Computed values

When ordered CsI0.8Br0.2 (No. 71) is calculated with a learned potential, harmonic, on a structure that the potential relaxed and DFT didn't, the lowest optical phonon at Γ (negative if imaginary) by a learned potential is 13 cm⁻¹, the highest phonon at Γ without the LO shift by a learned potential is 89 cm⁻¹, the lowest phonon among the waves that double the cell (negative if imaginary) by a learned potential is -4 cm⁻¹ and the top of the phonon spectrum by a learned potential is 100 cm⁻¹.
We ran PET-OMat, harmonic (on a structure that the potential relaxed and DFT didn't) on NbS2 (P-3m1) and found that its lowest optical phonon at Γ (negative if imaginary) by a learned potential is 187 cm⁻¹, its highest phonon at Γ without the LO shift by a learned potential is 372 cm⁻¹, its lowest phonon among the waves that double the cell (negative if imaginary) by a learned potential is 21 cm⁻¹ and its top of the phonon spectrum by a learned potential is 382 cm⁻¹. Experiment gives NbS2 (3-layer polytype, R3m) a highest zone-centre phonon of 450 cm⁻¹ (Raman spectroscopy).
When H3O5KS (No. 14) is calculated with a learned potential, harmonic, on a structure that the potential relaxed and DFT didn't, the lowest optical phonon at Γ (negative if imaginary) by a learned potential is -28 cm⁻¹, the highest phonon at Γ without the LO shift by a learned potential is 3047 cm⁻¹, the lowest phonon among the waves that double the cell (negative if imaginary) by a learned potential is -14 cm⁻¹, the most imaginary phonon (negative, or 0 if there is none) by a learned potential is -28 cm⁻¹ and the top of the phonon spectrum by a learned potential is 3070 cm⁻¹.
We ran PET-OMat, harmonic (on a structure that the potential relaxed and DFT didn't) on Pt3NiO6 (No. 65) (element: Ni) and found that its lowest optical phonon at Γ (negative if imaginary) by a learned potential is 121 cm⁻¹, its highest phonon at Γ without the LO shift by a learned potential is 716 cm⁻¹, its lowest phonon among the waves that double the cell (negative if imaginary) by a learned potential is -36 cm⁻¹, its most imaginary phonon (negative, or 0 if there is none) by a learned potential is -36 cm⁻¹ and its top of the phonon spectrum by a learned potential is 754 cm⁻¹.